formula & symmetry & system & theory & remark & result & measured \\
\hline
GeSi$_3$ & #115 & - & DFT (PBEsol) & - & bulk elastic modulus 88 GPa & - \\
BiSbSeTe$_2$ & #12 & 2D sheet, 2-layer & HSE06@PBE & - & theoretical direct gap E$_g$,dir 0.755 eV & - \\
As$_5$Ga$_3$In$_2$ & #5 & (100) surface, film thickness 9.2 Å & MACE-MPA-0 (machine-learned potential) & - & γ$_{surf}$ 0.69 J/m2 & - \\
MoSi$_4$W & #12 & Mo$_{\mathrm{W}}^{0}$, supercell of 36 atoms & rSCAN & - & DOS within ~0.4 eV of E$_F$ 0.095 states/eV per atom & - \\
O$_6$Si$_2$Sn & #5 & - & revPBE & - & theoretical largest gap near E$_F$ 3.487 eV; theoretical HOMO-LUMO gap 3.487 eV & - \\
MnNiAl2 & P4/mmm & neutral Mn-on-Ni antisite, 32-atom cell & DFT (PBEsol) & - & DOS within ~0.4 eV of E$_F$ 0.650 states/eV per atom; spin polarization ratio near the Fermi energy -42.59 %; cell spin magnetic moment 10.92 μB; maximum site-projected spin moment 2.138 μB & - \\
Nb$_3$V & #51 & (100) surface, film thickness 6.4 Å & DFT (PBEsol) & - & DOS within ~0.2 eV of E$_F$ 1.697 states/eV per atom & - \\
Au$_2$Cu$_2$InSn & #107 & (100) surface, film thickness 4.0 Å & DFT (PBEsol) & - & mean NN distance 2.597 Å; extent of the slab's atomic coordinates along the surface normal 2.503 Å; minimum nearest-neighbour distance 2.516 Å & - \\
HZO & #4 & - & HSE06@PBE & - & theoretical direct gap E$_g$,dir 5.747 eV & - \\
SeTe$_2$Zn$_3$ & #156 & - & RPBE & - & theoretical E$_g$ 0.85 eV & - \\
RbLaS2 & R-3m & - & HSE06+D3(BJ) & - & theoretical largest gap near E$_F$ 3.622 eV; theoretical HOMO-LUMO gap 3.622 eV & RbLaS2 (R-3m): band gap 3.84 eV (doped, band edge in photoluminescence excitation) \\
CsO3Cl & Pmn21 & - & DFT (PBE) & - & theoretical E$_g$ 5.34 eV & - \\
GeSn & #156 & - & optB88-vdW & - & DOS within ~0.4 eV of E$_F$ 0.159 states/eV per atom & - \\
Au$_4$Br$_2$ClN$_3$ & #5 & - & SCAN & doubtful: it includes the strain energy of another functional's geometry & ΔE$_f$ 0.77 eV/atom & - \\
Ni2HfTiO6 & R3 & Cr substituting for Ni (site 1 of 2), 1 in 8 & DFT (PBEsol) & - & cell spin magnetic moment 16 μB & - \\
germanium selenide & - & Al$_{\mathrm{Ge}}$ in a sheet, doped with 5.56% aluminum & DFT (PBEsol) & - & z$_{max}$ − z$_{min}$ of the atomic positions 2.921 Å; mean dopant-site bond length (CN = 3) 2.523 Å; change in the in-plane area per atom -0.795 % & - \\
AlGa & #65 & (100) surface, film thickness 18.2 Å & DFT (PBEsol) & - & DOS within ~0.2 eV of E$_F$ 0.412 states/eV per atom & - \\
SeTeZn$_2$ & #6 & V$_{\mathrm{Zn}}^{0}$ (site 1 of 6), 24-atom supercell, referenced to the pure elements & DFT-LDA & doubtful: it includes the strain energy of another functional's geometry & E$_{form}$ 2.53 eV & - \\
Al$_3$Cu & #166 & (11$\bar{2}$0) surface, film thickness 5.7 Å & DFT (PBE) & - & vacuum work function 4.21 eV & - \\
rutile tin dioxide & - & (001) surface, film thickness 8.0 Å & DFT-LDA & doubtful: it includes the strain energy of another functional's geometry & γ$_{surf}$ 2.34 J/m2 & - \\
Mo$_3$S$_4$Se$_4$Ta & #156 & V$_{\mathrm{Se}}^{0}$ (site 1 of 4), supercell of 36 atoms & GFN1-xTB (tight binding) & doubtful: it relaxed to a cell whose proportions differ from the given one's by over 8% & DOS within ~0.4 eV of E$_F$ 0.296 states/eV per atom & - \\
fluorite-type PtAl2 & Fm-3m & (110) surface, 6.3 Å film & DFT (PBEsol) & - & vacuum work function 4.61 eV & - \\
L12-ordered CuPt$_3$ & - & - & RPBE & - & DOS within ~0.4 eV of E$_F$ 0.904 states/eV per atom; alloy formation energy referenced to the Fm$\bar{3}$m phases of copper and platinum -109.7 meV/atom & - \\
mitrofanovite Pt$_3$Te$_4$ & - & - & DFT (PBE) & - & volume 24.6 A^3/atom & volume 23.21 Å³/atom (diffraction) \\